Simulation summary

1. sinoite (Si2ON2): AM05 atomic volume 12.0 A^3/atom [lab value: volume = 11.81 Å³/atom (diffraction)]
2. Ba2ZnSi2O7 (C2/c): PBE (remark: of the electrons alone, at long wavelengths) refractive index 1.77, birefringence Δn 0.0271
3. Si: MS2 G (polycrystalline average) 71.2 GPa, polycrystalline elastic modulus E 173 GPa, Poisson's ratio of a randomly oriented polycrystal 0.214, elastic stiffness c11 173 GPa, elastic stiffness c12 64.8 GPa, elastic stiffness c13 64.8 GPa [lab value: shear modulus = 65 GPa, Young's modulus = 170 GPa (single crystal, bulk value), Poisson's ratio = 0.279, C11 = 165.7 GPa (single crystal, 293 K, ultrasonic), C12 = 63.9 GPa (cubic, single crystal, 298 K), C13 = 63.9 GPa (single crystal, literature standard; sample axes, axes 1 and 2 not cube axes)]
4. B1 LiCl: r²SCAN0 Γ-point TO mode frequency 194 cm⁻¹ [lab value: zone-centre TO phonon = 191 cm⁻¹ (infrared reflectivity oscillator fit)]
5. alpha-Li2IrO3 (C2/m): rev-vdW-DF2 (remark: without LO-TO splitting) highest phonon wavenumber at q = 0 (without LO–TO splitting) 593 cm⁻¹ [lab value: highest zone-centre phonon = 640 cm⁻¹ (powder, micro-Raman)]
6. Ti3AlC2 (P63/mmc, #194): PET-OMAD, harmonic, on a structure that the potential relaxed and DFT didn't (remark: without LO-TO splitting) highest phonon wavenumber at q = 0 (without LO–TO splitting) 668 cm⁻¹ [lab value: highest zone-centre phonon = 658 cm⁻¹ (Raman scattering)]
7. dimorphite (As4S3): OFR2 a-axis lattice constant 9.197 angstrom, unit-cell edge length b 7.956 angstrom, lattice constant c 10.249 angstrom [lab value: a = 9.12, b = 7.99, c = 10.1 Å (diffraction, on the paper's own axes)]
8. sulvanite Cu3VS4: r²SCAN (remark: the highest polar mode's) Γ-point TO mode frequency 452 cm⁻¹